First-principles data

Sc3CO2 (#71), face: (0 1 0) | r²SCAN | surface energy of the most stable (010) termination: 1.35 J/m^2 | work function of the most stable (010) termination: 1.65 eV
Ta5NbC6 (#12), isolated Mo impurity | r²SCAN | solution enthalpy ΔH_sol of molybdenum: 0.17 eV | enthalpy of solution of Mo at saturation: 0.49 eV | lattice volume change per dissolved molybdenum atom: -1.6 Å^3
scheelite-type BaMoO4 (I41/a) | HSEsol | calculated smallest direct gap: 5.73 eV | calculated density: 5.07 g cm⁻³ | energy relative to competing phases: -105 meV per atom [measured: band gap 4.43 eV (Urbach fit of absorption edge), density 4.975 g/cm³ (scheelite)]
NbWO5 (P-1), no spin | r²SCAN | V/N: 12.3 Å³/atom
Mn2Zn5 (#15) | r²SCAN (remark: 40% if the elements aren't told apart) | dominant facet family's share of the equilibrium crystal shape (ECS) area: 21 %
La3AsN2(130) slab (#59) | r²SCAN (remark: perhaps lowered by a distortion) | γ_surf: 0.79 J/m^2
BaSrO2 (#166), hydrogen interstitial | the study of a defect in DD-RSH-CAM (on r²SCAN's structures) | defect acceptor level above the VBM (DD-RSH-CAM): 4.29 eV | deepest defect level from the nearest band edge (DD-RSH-CAM): 1.09 eV | DD-RSH-CAM donor ionization energy of interstitial hydrogen (level below EC): 1.09 eV
RhPd2Bi (#51) | r²SCAN+rVV10 | calculated density: 13.23 g cm⁻³ | energy relative to competing phases: 62 meV per atom | cohesive energy (E_coh): 4.46 eV/atom | DOS at EF: 0.50 per eV per atom
vanadium pentoxide (V2O5) (#62), fluorine interstitial | the study of a defect in HSE06 (with r²SCAN+rVV10's lattice and size correction) | HSE06 donor ionization energy: 1.62 eV | HSE06 defect acceptor level above the VBM: 2.06 eV | min(ET − EV, EC − ET) for the deepest defect level in HSE06: 1.62 eV
n = 3 Ruddlesden–Popper Sr4Ti3O10, ion: Li, by: interstitial, directions: 1 | HSE06 (on a learned potential's structures, which DFT didn't relax again where its forces were small, with any size correction from that potential's own relaxations, and in HSE06's lattice) | HSE06-calculated migration energy Em of Li_i along the easiest route: 0.95 eV
rock-salt lanthanum bismuthide | r²SCAN+rVV10 | V/N: 36.4 Å³/atom
Hf6N (#162), isolated Yb impurity | r²SCAN | solution enthalpy ΔH_sol of ytterbium: 0.93 eV | enthalpy of solution of Yb at saturation: 0.93 eV | lattice volume change per dissolved ytterbium atom: 4.8 Å^3
schafarzikite-type zinc antimonite | r²SCAN+rVV10 | shear modulus: 17 GPa | Young's modulus (Y): 45 GPa
TlAsO2(010) slab (#9) | r²SCAN+rVV10 (remark: a learned potential puts a cut that couldn't be used 0.06 J/m² lower) | semilocal EA: 2.99 eV | ionization potential (semilocal DFT): 5.54 eV
Tl4Nb4O13(311) slab (#216) | r²SCAN+rVV10 | γ_surf: 0.90 J/m^2
La32PN31 (#221) | r²SCANh | V/N: 18.9 Å³/atom
Ti2Be17 (R-3m) | r²SCAN | compression modulus: 130 GPa
Sr3In7Sn4 (#71) | r²SCAN+rVV10 | average surface energy γ_avg of the Wulff particle: 0.54 J/m^2 | equilibrium morphology flatness: 1.06 | elongation of the crystal's equilibrium form: 1.04 | Wulff shape sphericity Ψ: 0.95 | energy of formation for a particle 5 nanometres in size: -0.264 eV/atom
Ta5W4 (#139) | r²SCAN | compression modulus: 248 GPa
CaNiSb2 (#129) | r²SCAN | calculated density: 6.07 g cm⁻³ | energy relative to competing phases: 67 meV per atom | cohesive energy (E_coh): 3.57 eV/atom | DOS at EF: 0.54 per eV per atom
B2 ScAg (Pm-3m) | PBEsol | calculated band gap Eg: 0.00 eV
Ta3Nb13 (#38) | r²SCAN | compression modulus: 181 GPa
NaBaCa (Imma) | r²SCAN+rVV10 | calculated density: 2.26 g cm⁻³ | energy relative to competing phases: 34 meV per atom | cohesive energy (E_coh): 1.84 eV/atom | DOS at EF: 0.73 per eV per atom
CoNb3S6 (#182) | r²SCAN | shear modulus: 62 GPa | Young's modulus (Y): 151 GPa